DFT results

Q: What does r²SCAN give for GdTaO4 (P2/c)?
A: The maximum on-site magnetic moment is 6.87 Bohr magnetons, the saturation magnetisation μ_0M_s is 0.00 T and the E(lowest non-FM order) − E(FM) is -1 meV per magnetic atom.
As measured, GdTaO4 (C2/c) has a saturation moment per atom of 1.147 μB (powder, saturating magnetisation at 2 K and 9 T).

Task: estimate the r²SCAN result for Co6MnAs4 (P-6m2) (remark: the magnetic order is undecided).
Answer: maximum on-site magnetic moment 4.18 Bohr magnetons, saturation magnetisation μ_0M_s 0.63 T, magnitude of the spin polarisation P at the Fermi energy 0.00 % and E(lowest non-FM order) − E(FM) 2 meV per magnetic atom

Q: What does r²SCAN give for Sn3CoFe2 (Cmmm)?
A: The maximum on-site magnetic moment is 2.69 Bohr magnetons, the saturation magnetisation μ_0M_s is 0.71 T, the magnitude of the spin polarisation P at the Fermi energy is 29 % and the E(lowest non-FM order) − E(FM) is 8 meV per magnetic atom.

Q: What does r²SCAN give for FeLa2LiO6 (R-3)?
A: The maximum on-site magnetic moment is 2.37 Bohr magnetons, the saturation magnetisation μ_0M_s is 0.00 T and the E(lowest non-FM order) − E(FM) is -11 meV per magnetic atom.

Task: estimate the r²SCAN result for NiFe3P2 (P-62m).
Answer: maximum on-site magnetic moment 2.42 Bohr magnetons, saturation magnetisation μ_0M_s 0.00 T, magnitude of the spin polarisation P at the Fermi energy 0.00 % and E(lowest non-FM order) − E(FM) -22 meV per magnetic atom

Q: What does r²SCAN+U give for ZnVO7Se2 (P21/c) (remark: the magnetic order is undecided)?
A: The maximum on-site magnetic moment is 0.72 Bohr magnetons, the saturation magnetisation μ_0M_s is 0.04 T and the E(lowest non-FM order) − E(FM) is 0.0 meV per magnetic atom.

Task: estimate the r²SCAN result for Ba3BiRuIrO9 (Cc).
Answer: maximum on-site magnetic moment 1.16 Bohr magnetons, saturation magnetisation μ_0M_s 0.00 T and E(lowest non-FM order) − E(FM) -10 meV per magnetic atom

Q: What does r²SCAN+U give for FeNi9Li6O20 (P-1)?
A: The maximum on-site magnetic moment is 3.91 Bohr magnetons, the saturation magnetisation μ_0M_s is 0.00 T and the E(lowest non-FM order) − E(FM) is -9 meV per magnetic atom.

Q: What does r²SCAN give for ReTi3 (Fm-3m)?
A: The maximum on-site magnetic moment is 1.08 Bohr magnetons, the saturation magnetisation μ_0M_s is 0.46 T, the magnitude of the spin polarisation P at the Fermi energy is 19 % and the E(lowest non-FM order) − E(FM) is 38 meV per magnetic atom.

Q: What does r²SCAN give for B2 iron rhodium (Pm-3m)?
A: The maximum on-site magnetic moment is 3.43 Bohr magnetons, the saturation magnetisation μ_0M_s is 1.92 T, the magnitude of the spin polarisation P at the Fermi energy is 82 % and the E(lowest non-FM order) − E(FM) is 56 meV per magnetic atom.
Experimentally, it has an ordered moment of 3.2 μB (CsCl type, for Fe, antiferromagnetic phase, neutron diffraction) and a saturation moment per atom of 1.85 μB (CsCl-type, polycrystal, 52.0 at.% Rh; high-temperature ferromagnetic phase, extrapolated to 0 K, magnetization).

Task: estimate the r²SCAN result for V2MgTeO7 (P-1) (remark: the magnetic order is undecided).
Answer: maximum on-site magnetic moment 0.73 Bohr magnetons, saturation magnetisation μ_0M_s 0.17 T and E(lowest non-FM order) − E(FM) 0.0 meV per magnetic atom

Q: What does r²SCAN give for TcCs2F6 (P-3m1)?
A: The maximum on-site magnetic moment is 1.73 Bohr magnetons, the saturation magnetisation μ_0M_s is 0.00 T and the E(lowest non-FM order) − E(FM) is -1 meV per magnetic atom.

Task: estimate the r²SCAN result for Mn3Mo3B4 (Amm2) (remark: the magnetic order is undecided).
Answer: maximum on-site magnetic moment 2.48 Bohr magnetons, saturation magnetisation μ_0M_s 0.00 T, magnitude of the spin polarisation P at the Fermi energy 0.00 % and E(lowest non-FM order) − E(FM) -1 meV per magnetic atom

Task: estimate the r²SCAN+U result for MnMg14CaO16 (P4/mmm).
Answer: maximum on-site magnetic moment 4.18 Bohr magnetons, saturation magnetisation μ_0M_s 0.00 T and E(lowest non-FM order) − E(FM) -24 meV per magnetic atom

Task: estimate the r²SCAN+rVV10 result for ScNdGe (I4/mmm) (remark: 4f moments left out).
Answer: maximum on-site magnetic moment 0.25 Bohr magnetons, saturation magnetisation μ_0M_s 0.16 T, magnitude of the spin polarisation P at the Fermi energy 47 % and E(lowest non-FM order) − E(FM) 15 meV per magnetic atom

Task: estimate the r²SCAN result for Zr5Mg3 (Amm2) (remark: the magnetic order is undecided).
Answer: maximum on-site magnetic moment 0.23 Bohr magnetons, saturation magnetisation μ_0M_s 0.05 T, magnitude of the spin polarisation P at the Fermi energy 3 % and E(lowest non-FM order) − E(FM) 0.0 meV per magnetic atom

Task: estimate the PBEsol result for Al2CoFe (P4/mmm) (remark: the magnetic order is undecided).
Answer: maximum on-site magnetic moment 0.49 Bohr magnetons, saturation magnetisation μ_0M_s 0.11 T, magnitude of the spin polarisation P at the Fermi energy 64 % and E(lowest non-FM order) − E(FM) 4 meV per magnetic atom

Q: What does r²SCAN give for BiGdTe3 (R3m) (remark: the magnetic order is undecided)?
A: The maximum on-site magnetic moment is 7.03 Bohr magnetons, the saturation magnetisation μ_0M_s is 0.45 T and the E(lowest non-FM order) − E(FM) is -1 meV per magnetic atom.

Task: estimate the r²SCAN result for CuMnHfS4 (Imma) (remark: the magnetic order is undecided).
Answer: maximum on-site magnetic moment 3.76 Bohr magnetons, saturation magnetisation μ_0M_s 0.00 T, magnitude of the spin polarisation P at the Fermi energy 0.00 % and E(lowest non-FM order) − E(FM) -2 meV per magnetic atom

Task: estimate the r²SCAN+U result for CrSnAsO6 (P42nm).
Answer: maximum on-site magnetic moment 2.43 Bohr magnetons, saturation magnetisation μ_0M_s 0.00 T and E(lowest non-FM order) − E(FM) -1 meV per magnetic atom

Task: estimate the r²SCAN result for Pd2NiAgO6 (C2/m).
Answer: maximum on-site magnetic moment 0.85 Bohr magnetons, saturation magnetisation μ_0M_s 0.00 T and E(lowest non-FM order) − E(FM) -2 meV per magnetic atom

Task: estimate the r²SCAN+rVV10 result for Zn2CdBa5 (I4/mcm) (remark: the magnetic order is undecided).
Answer: maximum on-site magnetic moment 0.28 Bohr magnetons, saturation magnetisation μ_0M_s 0.02 T and magnitude of the spin polarisation P at the Fermi energy 19 %

Q: What does r²SCAN give for Fe2Ca9N8 (C2/m)?
A: The maximum on-site magnetic moment is 1.60 Bohr magnetons, the saturation magnetisation μ_0M_s is 0.00 T and the E(lowest non-FM order) − E(FM) is -60 meV per magnetic atom.

Q: What does r²SCAN+U give for VNbO4 (C2/m)?
A: The maximum on-site magnetic moment is 1.47 Bohr magnetons, the saturation magnetisation μ_0M_s is 0.00 T and the E(lowest non-FM order) − E(FM) is -7 meV per magnetic atom.

Task: estimate the r²SCAN result for IrFe4Ta (F-43m).
Answer: maximum on-site magnetic moment 2.60 Bohr magnetons, saturation magnetisation μ_0M_s 1.49 T, magnitude of the spin polarisation P at the Fermi energy 53 % and E(lowest non-FM order) − E(FM) 100 meV per magnetic atom

Task: estimate the r²SCAN result for V4Al2O9 (P-3c1) (remark: the magnetic order is undecided).
Answer: maximum on-site magnetic moment 1.49 Bohr magnetons

Q: What does r²SCAN give for Rh6Ba5O18 (Im-3) (remark: the magnetic order is undecided)?
A: The maximum on-site magnetic moment is 0.61 Bohr magnetons, the saturation magnetisation μ_0M_s is 0.00 T, the magnitude of the spin polarisation P at the Fermi energy is 0.00 % and the E(lowest non-FM order) − E(FM) is -2 meV per magnetic atom.

Task: estimate the r²SCAN result for GaTiFe2 (Fm-3m).
Answer: maximum on-site magnetic moment 2.56 Bohr magnetons, saturation magnetisation μ_0M_s 0.81 T and magnitude of the spin polarisation P at the Fermi energy 67 %

Task: estimate the r²SCAN+U result for V2ZrO4 (Cmmm).
Answer: maximum on-site magnetic moment 2.19 Bohr magnetons, saturation magnetisation μ_0M_s 0.00 T and E(lowest non-FM order) − E(FM) -182 meV per magnetic atom

Q: What does r²SCAN give for gadolinium aluminate perovskite (Pnma)?
A: The maximum on-site magnetic moment is 6.87 Bohr magnetons, the saturation magnetisation μ_0M_s is 0.00 T and the E(lowest non-FM order) − E(FM) is -2 meV per magnetic atom.
Experimentally, GdAlO3 (Pnma) has an ordered moment of 6.1 μB (for Gd, below 0.83 of the Néel temperature, neutron diffraction).

Task: estimate the r²SCAN+rVV10 result for SnTi3 (Pm-3m).
Answer: maximum on-site magnetic moment 1.05 Bohr magnetons, saturation magnetisation μ_0M_s 0.63 T, magnitude of the spin polarisation P at the Fermi energy 53 % and E(lowest non-FM order) − E(FM) 12 meV per magnetic atom

Q: What does r²SCAN+rVV10 give for La4SiO2 (R-3m) (remark: the magnetic order is undecided)?
A: The maximum on-site magnetic moment is 0.09 Bohr magnetons, the saturation magnetisation μ_0M_s is 0.07 T and the magnitude of the spin polarisation P at the Fermi energy is 3 %.